Simulation summary

Sc₃AlN (No. 65) | MACE-MPA-0 (machine-learned potential) | compression modulus 92 GPa
CdHgZn₂Te₄ (No. 156) | evGW0@PBEsol | calculated band-gap energy 0.96 eV
NaIO3 (Pmn21) | r2SCAN meta-GGA | atomic volume 17.6 Å³ per atom; vs experiment: NaIO3 (Pna21): volume 14.94 Å³/atom (diffraction)
AlB₂N₃ (No. 8), at 10 GPa | r2SCAN+rVV10 | lowest Γ-point phonon frequency excluding acoustic modes (imaginary reported as negative) 152.5 cm-1 | average lattice thermal conductivity at 300 K 181.0 W/m-K | directionally averaged lattice thermal conductivity at 300 K without isotope scattering 189.8 W/m-K
Ti₂Au₂CuZnAl₂ (No. 115), on the lattice of Sc2Au2CuZnAl2 | HSE06 hybrid DFT | density of states within about 0.2 eV of the Fermi energy 0.401 states/eV per atom
LaZrGe (No. 129) | HSE06 hybrid DFT (remark: without LO-TO splitting) | highest-frequency Γ mode without LO–TO splitting 235 cm-1
CuHf₂Sb₃ (No. 115) | vdW-DF-cx (remark: without LO-TO splitting) | highest-frequency Γ mode without LO–TO splitting 175 cm-1
KAuO (I4/mmm) | r2SCAN+rVV10 | calculated lowest direct bandgap 2.013 eV
Mg₃Te₂Cl₂ (No. 199) | DFT (PBEsol) | total (electronic + ionic) dielectric constant 14.8
Si₂Sb₂Te₅Se (No. 1) | r2SCAN meta-GGA | calculated band-gap energy 0.78 eV
SnGe₆C (No. 156), +2.25% uniaxial strain along [0001] | DFT-LDA | density of states within about 0.2 eV of the Fermi energy 0.258 states/eV per atom | energy difference ΔE with respect to the unstrained lattice 5.287 meV atom⁻¹ | uniaxial stress (tension positive) 3.424 GPa
HgP₂ (No. 33) | r2SCAN meta-GGA (remark: without LO-TO splitting) | highest-frequency Γ mode without LO–TO splitting 463 cm-1
Mo2RhCu (Pmmm) | HSE06 hybrid DFT (remark: doubtful: it includes the strain energy of another functional's geometry) | formation energy per atom 0.06 eV/atom
NaAgTe (No. 216) | AK13 | CBM effective mass 0.23 m₀
LaSn₂Sb (No. 123) | r2SCAN meta-GGA | unit-cell parameter a 4.708 angstrom | unit-cell parameter c 5.049 angstrom | ρ 7.390 g/cm3 | average nearest-neighbor distance 3.329 angstrom | mean nearest-neighbour (NN) distance of tin for a coordination number of 12 3.411 angstrom
MgZn₅S₅Se (No. 156) | DFT (PBEsol) | Debye temperature from elastic constants 329.2 K
LaY4Cu (P4/mmm) | SevenNet-0 (machine-learned potential) (remark: without LO-TO splitting) | highest-frequency Γ mode without LO–TO splitting 137 cm-1
YZrPSe (No. 160) | LAK | atomic volume 22.2 Å³ per atom
Ba₂Al₄Si₃Ge (No. 115) | AM05 | atomic volume 21.7 Å³ per atom
YBiO₂S (No. 156) | HSE06 hybrid DFT | unit-cell parameter a 3.858 angstrom | unit-cell parameter c 6.710 angstrom | ρ 6.948 g/cm3 | average nearest-neighbor distance 2.405 angstrom
PdAg (No. 187) | r2SCAN meta-GGA | atomic volume 16.0 Å³ per atom
MgAu₂O₄ (No. 88) | DFT (PBEsol) (remark: doubtful: the cell is unstable against strain in DFT) | elastic stiffness c11 228.0 GPa | elastic stiffness c12 66.23 GPa | elastic stiffness c13 60.19 GPa | elastic stiffness c33 160.3 GPa | elastic stiffness c44 48.82 GPa
Cd₄Hg₂S₃TeSe₂ (No. 8), -1.2% biaxial strain in the (001) plane | HSE06 hybrid DFT | calculated band-gap energy 0.68 eV
Mn2Co3Ga (Cmmm) | PET-OMat-S (machine-learned potential) (remark: without LO-TO splitting) | highest-frequency Γ mode without LO–TO splitting 280 cm-1
Cd₄Hg₂STe₅ (No. 156), -1% biaxial strain in the (0001) plane | DFT (PBEsol) | atomic volume 32.3 Å³ per atom
NaInS₂ (No. 5) | DFT (PBEsol) | formation energy per atom -0.86 eV/atom
BaCa₃Pb₈ (No. 155) | PET-MAD-S 1.6 (machine-learned potential) | formation energy per atom -0.26 eV/atom
Sr2MnO2F2 (I4/mmm), on the lattice of Sr2CuO2F2 | DFT (PBEsol) | lowest Γ-point phonon frequency excluding acoustic modes (imaginary reported as negative) 122.8 cm-1
tetragonal scheelite bismuth vanadium tetraoxide (No. 88) | HSE06 hybrid DFT | calculated band-gap energy 3.41 eV
BeZn₃S₄ (No. 121) | HSE06+BSE | refractive index at λ = 589 nm from the Bethe–Salpeter equation 2.570
monobromosilane (No. 36) | DFT-LDA | lowest Γ-point phonon frequency excluding acoustic modes (imaginary reported as negative) 48.95 cm-1
Al₄GeHfO₁₀ (No. 38) | PBE0+SOC | calculated lowest direct bandgap 6.612 eV